Simulation summary

tetragonal Al4Ni15Ge (P4/mmm) by PBE → cell parameter a 3.558 Å, cell length c 17.80 Å
orthorhombic Ni3CoHf2Si4 (C222), +0.75% isotropic strain within the (001) plane by PBE → density of states N(E) averaged over approximately EF ± 0.2 eV 0.552 states/eV per atom, electron spin polarization in an energy window around EF 3.47 %, maximum spin magnetic moment on a single atom 0.595 Bohr magnetons, E_strained − E_unstrained 1.451 meV/atom, average in-plane stress (tensile positive) 2.404 GPa
orthorhombic WVC2 (Pmm2) by MACE-MPA-0 (machine-learned potential) → lowest zone-center optical phonon frequency (negative if imaginary) 175.1 cm^-1
monoclinic MgSiO3 (Cm), at 2.5 GPa by HSE06@PBE → calculated minimum vertical band gap 3.845 eV; vs measured: MgSiO3 (enstatite, Pbca) at ambient pressure: band gap = 8.8 eV (300 K, normal-incidence specular reflectance)
TaVN2 (P3m1), at 4.5 GPa by LAK → density of states N(E) averaged over approximately EF ± 0.2 eV 0.269 states/eV per atom, average electron speed at the Fermi level 3.205 10⁵ m/s
rhombohedral Al2Tl2AuCo (R-3m) by PBE → theoretical density 9.179 g/cm³, average distance from each atom to its closest neighbor 2.599 Å, cell parameter a 4.219 Å, cell length c 25.30 Å, average distance from the Tl site to its 7 nearest neighbors 3.019 Å
CdSiO3 (C2/m), at 6 GPa by PET-OMAD-S (machine-learned potential) → mean atomic volume 10 Å³/atom; vs measured: CdSiO3 (P21/c) at ambient pressure: volume = 12.62 Å³/atom (293 K, diffraction)
tetragonal ZnCdMg2S4 (I-42m) by PBE → Debye temperature from elastic wave velocities 305.1 K
rhombohedral Al2Ga2SbAs3 (R3m), +4.5% biaxial (11-20) strain at constant perpendicular cell length by PET-OMat-S (machine-learned potential) → E_strained − E_unstrained 40.85 meV/atom, average in-plane stress (tensile positive) 5.201 GPa
monoclinic GaInCu2O4 (P2/m) by PBEsol → mean atomic volume 12 Å³/atom
orthorhombic InSc5N6 (Cmmm) by LDA (remark: doubtful: the gap is so narrow that the bands may be inverted) → conduction-band effective mass 0.24 m_0
Ga3As2Sb (P3m1) by PBEsol → incompressibility 62 GPa
orthorhombic GeSiCSn (Pmm2), at 12 GPa by LDA → density of states N(E) averaged over approximately EF ± 0.2 eV 0.237 states/eV per atom, average electron speed at the Fermi level 8.892 10⁵ m/s
hexagonal Ta2Zr3Si3 (P63/mcm) by MACE-MPA-0 (machine-learned potential) → mean atomic volume 18 Å³/atom
rhombohedral SnHgCO (R3m), +1.8% shear, axes [1-100] and [0001] by MACE-MPA-0 (machine-learned potential) → E_strained − E_unstrained 0.541 meV/atom, σ_shear 0.566 GPa
trigonal MoWS2Se2 (P3m1), +1.5% isotropic strain within the (0001) plane by PBE+D3(BJ) → lowest zone-center optical phonon frequency (negative if imaginary) 29.24 cm^-1
2H-SiGe, [11-20] axis strained uniaxially by -1.5% by PW91 → lowest zone-center optical phonon frequency (negative if imaginary) 69.43 cm^-1
hexagonal AlP (P-6m2) by PBEsol → mean atomic volume 16 Å³/atom
orthorhombic WSnO5 (Pmc21) by PET-OMat-S (machine-learned potential) (remark: doubtful) → mean atomic volume 14 Å³/atom
MnFeO3 (R3c), at 12 GPa by PBEsol (remark: doubtful) → density of states N(E) averaged over approximately EF ± 0.2 eV 0.251 states/eV per atom, electron spin polarization in an energy window around EF -97.25 %
Ba2CaMoO6 (I4/m) by PBE+U → mean electronic dielectric constant ε∞ 4.755, direction-averaged n(0) 2.181, double refraction (ne − no) 0.013
tetragonal TiZrHf2O8 (P-42m), +1.2% isotropic strain within the (001) plane by PW91 → E_strained − E_unstrained 3.941 meV/atom, average in-plane stress (tensile positive) 4.652 GPa
monoclinic AgKN2O4 (Cm) by PBE+D3(BJ) → formation energy per atom -0.7 eV/atom
rhombohedral BiInZn6 (R-3m) by PBE → density of states N(E) averaged over approximately EF ± 0.2 eV 0.360 states/eV per atom